compound	symmetry	case	functional	result	measured
Ni9OsPt2	C2/m	-	DFT-r2SCAN	formation energy from the elements 0.00 eV per atom	-
monoclinic Ni6V2O9(310) surface	C2/m, #12	-	DFT-r2SCAN	ionisation energy 3.73 eV	-
tetragonal Cu2ZnHfS4(001) surface	I-42m, #121	-	RPBE	hydrogen adsorption energy calculated with the RPBE functional 1.17 eV	-
monoclinic Cu7ZnTa7TcN16	C2/m, #12	-	DFT-r2SCAN	volume per atom 12.4 Å^3/atom	-
trigonal RbCu3Se2	P-3m1, #164	-	DFT-r2SCAN	volume per atom 27.2 Å^3/atom	-
rhombohedral CsRbNi12In14	R3m, #160	-	r²SCAN+rVV10	shear modulus 33 GPa; Young modulus 81 GPa	-
trigonal B6AsP5	P3m1, #156	H in an interstitial position	the study of a defect (r²SCAN, against HSE06's band edges)	E_f(defect) at EF = (EV + EC)/2 for the most favorable chemical potentials 3.15 eV	-
orthorhombic KCuZrS3	Cmcm, #63	-	DFT-HSE06	calculated smallest direct band-gap energy Eg,dir 1.52 eV; calculated energy gap including spin-orbit interaction 1.48 eV	optical gap = 1.4 eV (at an unstated temperature, by diffuse reflectance, on a powder)